{"formula": "orthorhombic ordered Ta0.5Nb0.5P", "sg": "Imm2, #44", "xc": "DFT (PBEsol)", "volume [Å³/atom]": 15.5}
{"formula": "cubic TiSi2 (titanium disilicide)", "sg": "Fm-3m, #225", "xc": "LDA+SOC", "volume [Å³/atom]": 16.5, "experimental value": "TiSi2 (Fddd): volume = 14.14 Å³/atom (diffraction)"}
{"formula": "trigonal TaWMo2N4", "sg": "P3m1, #156", "xc": "PET-MAD-S 1.6 (machine-learned potential)", "volume [Å³/atom]": 12.2}
{"formula": "trigonal Ti3ZrNb2N6", "sg": "P3m1, #156", "case": "at 8 GPa", "xc": "PET-OMAD-S (machine-learned potential)", "volume [Å³/atom]": 9.8}